[RPBE] monoclinic Sn₂GeSi (No. 8) (remark: doubtful: it includes the strain energy of another functional's geometry): ΔE_f = 0.10 eV/atom
[DFT (LDA)] SrTiPt2Ga2 (Imm2), at 2 GPa: density of electronic states g(E) within roughly 0.2 eV on either side of the Fermi level = 0.699 states/eV per atom
[GW (G0W0@LDA)] BaZrS3 (P3m1): calculated lowest direct bandgap = 2.465 eV; vs lab value: BaZrS3 (orthorhombic perovskite, Pnma): band gap 1.96 eV (single crystal, 80 K, photoluminescence)
[PBE+D3(BJ)] TiPtS2Se2 (C2/m), on the lattice of SnPtS2Se2: density of electronic states g(E) within roughly 0.2 eV on either side of the Fermi level = 0.320 states/eV per atom
[Stillinger-Weber (force field)] HgCd3S3Se (P3m1): lowest optical phonon frequency at Γ (imaginary shown as negative) = 48.22 1/cm
[DFT-PBEsol] monoclinic Fe₃Pt₅ (No. 6): total magnetic moment per atom = 1.25 μ_B/atom
[DFT-PBEsol] cubic K₃ScF₆ (No. 225), with the lattice vectors of K₃FeF₆: effective mass of electrons = 0.57 m_0
[MACE-MPA-0 (machine-learned potential)] trigonal TiCr₃Al₂C₂ (No. 156), +3% [11-20] uniaxial strain, lateral dimensions fixed: total energy per atom referenced to zero strain = 9.638 meV/atom, uniaxial normal stress (compression negative) = 8.521 GPa
[DFT-PBEsol] L10 iron palladium (No. 123): total magnetic moment per atom = 1.62 μ_B/atom; vs lab value: Fe0.5Pd0.5 (alloy, Fm-3m): saturation moment per atom 1.604 μB
[DFT-PBE] monoclinic Ru₅GeSi₂ (No. 10), biaxially strained by -1% in the (100) plane: total energy per atom referenced to zero strain = 3.002 meV/atom, mean in-plane stress (negative in compression) = -3.674 GPa
[LDA+U] Hf2WTiO8 (Pm): total magnetic moment per atom = 0.00 μ_B/atom
[DFT-PBE] rhombohedral cobalt monoaluminide (No. 166), uniaxially strained by -0.75% along [11-20]: density of electronic states g(E) within roughly 0.2 eV on either side of the Fermi level = 0.872 states/eV per atom, Fermi-surface average of v_F = 3.516 10⁵ m/s, spin polarization ratio near the Fermi energy = -29.01 %, max. atomic spin moment m_s = 0.676 μ_B
[PET-MAD-S 1.6 (machine-learned potential)] triclinic CsTlAs₂F₁₂ (No. 2), biaxially strained by -2.4% in the (001) plane: total energy per atom referenced to zero strain = 1.669 meV/atom, mean in-plane stress (negative in compression) = -0.704 GPa
[SevenNet-l3i5 (machine-learned potential)] niobium(IV) telluride, isolated sheet: ΔE_f = -0.44 eV/atom
[DFT-PBE] orthorhombic hafnium titanate (No. 31), biaxially strained by +2.25% in the (001) plane: calculated lowest direct bandgap = 3.541 eV
[DFT-PBE] tetragonal Tm₂Co₂Hg (No. 127): ΔE_f = -0.28 eV/atom
[DFT-PBE] orthorhombic CaPdOS (No. 47): cell volume per atom = 17.8 A^3/atom
[DFT-PBE] cubic Ba₂SnTiO₆ (No. 225), biaxially strained by -1% in the (001) plane (remark: without LO-TO splitting): highest Γ-point phonon frequency = 735 1/cm
[GFN1-xTB (tight binding)] orthorhombic AlB₅P₆ (No. 38): lowest optical phonon frequency at Γ (imaginary shown as negative) = -290.6 1/cm
[DFT-PBEsol] tetragonal Mn₆RuPtC₂ (No. 123) (remark: doubtful): cell volume per atom = 10.9 A^3/atom
[DFT-PBEsol] trigonal ScYAlN₃ (No. 156): ΔE_f = -1.39 eV/atom
[DFT-PBEsol] cementite (Fe3C) (Pnma): calculated energy gap = 0.00 eV; vs lab value: band gap 0 eV (a metal, no gap)
[DFT-PBEsol] orthorhombic AlGaNAs (No. 25) (remark: without LO-TO splitting): highest Γ-point phonon frequency = 581 1/cm
[LAK] hexagonal Ba₂Ag₂CS (No. 187) (remark: doubtful): density of electronic states g(E) within roughly 0.2 eV on either side of the Fermi level = 0.072 states/eV per atom